First-principles data

At the r2SCAN meta-GGA level, AgCdKS2 in No. 13 shows a formation energy of -0.81 eV per atom.
According to DFT (PBEsol), O8SnTa2Ti in No. 10 (at a pressure of 7.5 GPa) has a mean atomic volume of 11.3 A^3/atom.
According to DFT (PBEsol), Co2Ni8Rh in No. 12 (ε_biax = -0.8% in the (010) plane) has a longest center-to-vertex distance in the Ni coordination polyhedron of 2.525 Å and an out-of-plane strain normal to (010) of 0.935 %.
According to r2SCAN meta-GGA, Co2Fe2Ga in No. 166 (remark: without LO-TO splitting) has a top zone-centre optical mode of 275 1/cm.
When unstrained Mn3Si (Fm-3m) is measured, the ordered moment is 0.19 μB (single crystal, for Mn, single-crystal neutron diffraction). At the DFT (PBEsol) level, Mn3Si (trimanganese silicide) in No. 225 (+1% equibiaxial strain in (001), other strain components zero) (remark: doubtful) shows a mean density of states in a window of roughly ±0.2 eV centred on EF of 0.933 states/eV per atom, an average Fermi velocity of 1.794 10⁵ m/s, a spin polarisation near the Fermi level of 78.89 %, a largest local magnetic moment (spin contribution) of 2.352 μ_B, an E(ε) − E(0) of 2.866 meV atom⁻¹ and an average in-plane stress (tensile positive) of 4.716 GPa.
According to HLE17, MoPt2Se6 in No. 12 has a mean density of states in a window of roughly ±0.2 eV centred on EF of 0.420 states/eV per atom, a spin polarisation near the Fermi level of 73.12 % and a largest local magnetic moment (spin contribution) of 2.359 μ_B.
At the r2SCAN meta-GGA level, BiO2Sr2Te3Y in No. 8 (ε_biax = -2.4% in the (001) plane) shows an electron band mass of 0.63 mₑ.
At the r2SCAN meta-GGA level, F5HHfK2 in No. 38 shows an onset of the high-absorption region (α ≥ 10/μm) of 5.882 eV, a reflectivity at 589 nm of 5.526 %, a real refractive index (589 nm) of 1.615, an imaginary refractive index (589 nm) of 0.000, a real refractive index (193 nm) of 1.726 and an imaginary refractive index (193 nm) of 0.816.
According to r2SCAN0, MgAgScSe3 in Cm has a calculated direct gap Eg,dir of 3.744 eV.
In experiments on unstrained SrNb2O6 (P21/c), the band gap is 4.18 eV (powder, UV-vis diffuse reflectance absorption edge). At the HSE06 hybrid DFT level, SrNb2O6 (strontium metaniobate) in No. 162 (ε_biax = -0.8% in the (0001) plane) shows a calculated electronic band gap of 5.43 eV.
At the HSE06 hybrid DFT level, KAuCdS2 in P2/c shows a calculated electronic band gap of 2.99 eV.
According to HSE06 hybrid DFT, Ba2CoPtN in P4/mmm (at 6 GPa) has a calculated electronic band gap of 0.00 eV.
According to DFT (PBEsol), Fe3Mn2Ni3Pt4 in No. 10 (remark: doubtful) has a mean density of states in a window of roughly ±0.4 eV centred on EF of 1.015 states/eV per atom, a spin polarisation near the Fermi level of -7.50 % and a largest local magnetic moment (spin contribution) of 3.120 μ_B.
At the PET-OMat-S (machine-learned potential) level, AlHfNiPd in No. 187 shows a mean atomic volume of 15.8 A^3/atom.
According to HSE06 hybrid DFT, Br2GeI2Rb2 in No. 139 has a c13 of 5.84 GPa, a c33 of 24.46 GPa, a c44 of 3.63 GPa, a Poisson's ratio (Hill) of 0.293, a speed of sound (longitudinal, polycrystalline) of 2.506 km/s and a transverse wave speed cT in a polycrystalline solid of 1.355 km/s.
At the SCAN level, La2Ir3GaSi4 in P-4m2 (at 6 GPa) shows a mean density of states in a window of roughly ±0.2 eV centred on EF of 0.592 states/eV per atom.
According to DFT (PBEsol), Co3Pd5Ti in No. 44 has a mean atomic volume of 13.3 A^3/atom.
At the rev-vdW-DF2 level, AsS2Sb3Se in No. 8 (remark: doubtful) shows a mean density of states in a window of roughly ±0.2 eV centred on EF of 0.134 states/eV per atom.
At the HSEsol+SOC level, Ag2Al6CoRu in No. 156 shows a mean density of states in a window of roughly ±0.2 eV centred on EF of 0.270 states/eV per atom.
At the r2SCAN+D3(BJ) level, C4OS5 in No. 7 (at a pressure of 4 GPa) shows a directionally averaged hole effective mass (harmonic mean) of 1.423 mₑ.
At the r2SCAN meta-GGA level, ordered Zr0.5Ti0.5Ag4 in No. 12 shows an incompressibility of 110 GPa.
At the DFT (PBEsol) level, AgAu2Ba4Bi in No. 166 (lattice fixed to that of Ca4AgAu2Bi) shows a calculated electronic band gap of 0.00 eV.
At the revTPSS level, ordered Mg0.5Hg0.5Se in No. 160 shows a directionally averaged hole effective mass (harmonic mean) of 0.143 mₑ.
At the r2SCAN meta-GGA level, ordered Sn0.1875Ge0.75Si0.0625 in No. 160 (ε_biax = -0.8% in the (0001) plane) shows a lattice parameter a of 4.102 Å, a lattice constant c of 81.03 Å, a crystallographic density Dx of 5.298 g/cm^3, an average nearest-neighbor distance of 2.483 Å, a shortest Si–X distance (X in the first shell) of 2.397 Å and a longest center-to-vertex distance in the Si coordination polyhedron of 2.548 Å.
According to r2SCAN+D3(BJ), In2Se5 in No. 9 (uniaxially strained by -3% along [100]) has a calculated electronic band gap of 1.49 eV.
According to DFT (PBEsol), Li3NbO8 in No. 121 has a formation energy of -1.43 eV per atom.
At the QSGW level, Cs2O4PTl in No. 44 shows a calculated electronic band gap of 6.82 eV.
According to r2SCAN meta-GGA, Al2GeO2 in No. 139 (lattice fixed to that of Sc2GeO2) has an average nearest-neighbor distance of 2.246 Å and an average nearest-neighbor distance at the 4-coordinate Al site of 1.946 Å.
In experiments on ZrSiSe (P4/nmm), the volume is 18.30 Å³/atom (diffraction). At the r2SCAN meta-GGA level, ZrSiSe in P4/nmm shows a mean atomic volume of 18.6 A^3/atom.
According to r2SCAN meta-GGA, cubic silver tantalate (lattice fixed to that of KTaO3) has an electron band mass of 0.36 mₑ.
According to HSE06+BSE, orthorhombic MgSiN2 in Pna21 (at 6 GPa) has a reflectivity at 589 nm of 12.98 % and a real refractive index (589 nm) of 2.126.
According to HSE06 hybrid DFT, monoclinic aluminium niobate (uniaxially strained by +0.75% along [010]) (remark: doubtful) has a directionally averaged hole effective mass (harmonic mean) of 2.873 mₑ.